Computed values

r2SCAN gives InAuNiSn in P3m1 (+0.75% biaxial strain parallel to (11-20)) a volume per atom of 20 A^3/atom.
LDA predicts that HfNiAl5 in P4/mmm has a volume per atom of 15 A^3/atom.
As measured, KAuO2 (Pmmm) has a volume of 15.75 Å³/atom (diffraction). r2SCAN predicts that KAuO2 in C2/m has a volume per atom of 17 A^3/atom.
EAM (force field) gives Ta2Mo3Ni in R-3m (remark: doubtful: it relaxed to a cell whose proportions differ from the given one's by over 8%) a volume per atom of 16 A^3/atom.
PET-OMat-S+D3(BJ) (machine-learned potential) predicts that BAlAs2 in Pmm2 (-3% biaxial strain parallel to (001)) has a volume per atom of 17 A^3/atom.
PBEsol predicts that La2AuGe in Amm2 has a volume per atom of 27 A^3/atom.
Tersoff (force field) gives ordered Si0.5Ge0.5 in Imm2 (-2.4% biaxial strain parallel to (001)) a volume per atom of 22 A^3/atom.
r2SCAN predicts that Y4Lu2WO12 in P-1 has a volume per atom of 13 A^3/atom.
MACE-MPA-0 (machine-learned potential) predicts that MgZn5CdSe7 in Cm has a volume per atom of 25 A^3/atom.
BLYP predicts that CaLaSi2 in Amm2 has a volume per atom of 26 A^3/atom.
Experiment gives CsCaCO3F (P-62m) a volume of 16.19 Å³/atom (293 K, diffraction). PBEsol predicts that CsCaCO3F in P-6m2 has a volume per atom of 16 A^3/atom.
LDA predicts that ordered MgSe0.5Te0.5 in P3m1 has a volume per atom of 29 A^3/atom.
PBEsol gives ordered Na0.5Li0.5TaS2 in P-3m1 (-1% biaxial strain parallel to (0001)) a volume per atom of 16 A^3/atom.
PBEsol predicts that RuIrNi2Al4 in Pmm2 has a volume per atom of 13 A^3/atom.
WC gives Li2HgI4 in I-42m (at 0.5 GPa) a volume per atom of 33 A^3/atom.
Measurements on Ba2BiSbO6 (C2/m) find a volume of 15.54 Å³/atom (diffraction). MACE-MPA-0 (machine-learned potential) gives monoclinic Ba2BiSbO6 a volume per atom of 16 A^3/atom.